Simulation summary

Compound & Symmetry & System & Functional & Remark & Result & experimental value \\
\hline
NiAl2 & I4/mmm & (114) surface, no spin & r²SCAN & - & surface energy 1.73 J/m² & - \\
orthorhombic ordered CdSe$_{0.5}$S$_{0.5}$ & Pna2$_{1}$ & - & r²SCAN & - & volume 27.0 Å³ per atom & - \\
rhombohedral barium nickel oxide (Ba$_{3}$NiO$_{4}$) & R$\bar{3}$c & - & r2SCAN+rVV10 & - & density 6.12 g/cm³; energy above competing phases 38 meV/atom; cohesive energy 5.31 eV/atom & - \\
rhombohedral platinum silver germanide (Pt$_{9}$Ag$_{17}$Ge) & R3m & (0001) facet & r²SCAN & - & surface energy 0.99 J/m² & - \\
HfZrN2 & P4/mmm & (001) surface & r²SCAN & - & surface energy 1.63 J/m² & - \\
tetragonal intermetallic Ta$_{5}$GaSn$_{2}$(210) slab & I4/mcm & - & r²SCAN & - & work function 4.23 eV & - \\
orthorhombic barium samarium oxide (BaSm$_{2}$O$_{4}$) & Pnma & - & HSE & 4f levels left out & calculated band gap 4.62 eV & - \\
AlTaO4 & C2/m & - & r²SCAN & - & hole self-trapping energy 0.708 eV; depth of the self-trapped hole's level 2.07 eV & - \\
AgCu2SbS4 & I-42m & - & r²SCAN & - & net magnetic moment 0.00 μB per atom & - \\
KCu2NbSe4 & Ama2 & - & DD-r2SCANH with spin-orbit coupling & - & excess of the least direct gap over the band gap by DD-r2SCANH 0.00 eV & - \\
tetragonal potassium platinum germanide (KPt$_{4}$Ge$_{2}$) & P4$_{2}$/mnm & - & r2SCAN+rVV10 & - & shear modulus 57 GPa; Young's modulus 153 GPa & - \\
tetragonal intermetallic La$_{2}$Zn$_{7}$Ga & P$\bar{4}$m2 & - & r²SCAN & - & shear modulus 38 GPa; Young's modulus 97 GPa & - \\
monoclinic scandium molybdenum oxide (ScMoO$_{4}$) & P2/c & - & r2SCAN+U & - & calculated least direct gap 1.46 eV & - \\
BiIn26N27 & F-43m & - & r2SCANh & - & net magnetic moment 0.00 μB per atom & - \\
orthorhombic intermetallic Sc$_{6}$Ru$_{5}$In & Immm & - & r²SCAN & - & net magnetic moment 0.00 μB per atom & - \\
monoclinic TlAsO$_{2}$ & Cc & - & G₀W₀@r2SCAN & - & calculated band gap by G0W0 3.78 eV & - \\
cubic magnesium titanium oxide (Mg$_{31}$TiO$_{32}$) & Pm$\bar{3}$m & - & r2SCAN0 & - & calculated band gap 3.48 eV & - \\
monoclinic Ca$_{5}$Sb$_{2}$Te$_{2}$ & C2/m & neutral Te vacancy, at the Te-rich extreme & r2SCAN+rVV10 & - & formation energy 3.63 eV & - \\
ZrNbGa6 & P4/mmm & - & r²SCAN & - & formation energy -0.43 eV per atom & - \\
WS2 & R3m & - & HSE06+D3 & - & net magnetic moment 0.00 μB per atom & - \\
cubic lanthanum magnesium antimonide (La$_{6}$Mg$_{23}$Sb) & Fm$\bar{3}$m & - & r²SCAN & - & calculated band gap 0.00 eV & - \\
cubic calcium nitride (Ca$_{8}$N$_{5}$) & F$\bar{4}$3m & (111) facet & r2SCAN+rVV10 & - & surface energy 0.84 J/m² & - \\
tetragonal iron aluminum silicide (Fe$_{5}$AlSi$_{4}$) & P4/mmm & interstitial Cu atom & r²SCAN & with the framework broken & binding energy of one added Cu atom -6.31 eV & - \\
tetragonal scandium iridium oxide (Sc$_{2}$IrO$_{6}$) & P4$_{2}$/mnm & - & r²SCAN & - & largest atomic moment 1.12 μB; magnetisation 0.00 T; lead of parallel spins over the best other order -65 meV per magnetic atom & - \\
cubic In$_{32}$BP$_{31}$ & P$\bar{4}$3m & - & r2SCAN+rVV10 & - & net magnetic moment 0.00 μB per atom & - \\
monoclinic SrAl$_{2}$O$_{4}$ & - & - & r2SCAN+rVV10 & - & net magnetic moment 0.00 μB per atom & - \\
rhombohedral yttrium scandium oxide (Y$_{3}$ScO$_{6}$) & R$\bar{3}$ & Sc on the Y site & the study of a defect (r2SCAN, against HSE06's band edges, with one trapped carrier's self-interaction removed) & - & defect's formation energy in mid-gap, under the growth that favours it 0.36 eV; defect's formation energy in mid-gap on its cheapest site, under the growth that favours it 0.36 eV & - \\
CrB-type WB & - & - & r²SCAN & - & volume 10.3 Å³ per atom & WB (I41/amd): volume 10.27 Å³/atom (diffraction) \\
K2CuVSe4 & Fddd & - & DD-r2SCANH with spin-orbit coupling & - & excess of the least direct gap over the band gap by DD-r2SCANH 0.17 eV & - \\
pyrite-type PdSb$_{2}$(210) slab & - & - & r²SCAN & - & work function 4.71 eV & - \\
monoclinic indium hafnium nitride (InHf$_{6}$N$_{3}$) & P2$_{1}$/m & (201) facet & r²SCAN & - & surface energy 1.65 J/m² & - \\
orthorhombic radium rhodium boride (Ra$_{5}$Rh$_{14}$B$_{10}$) & Fmmm & (117) facet & r²SCAN & - & surface energy 0.77 J/m² & - \\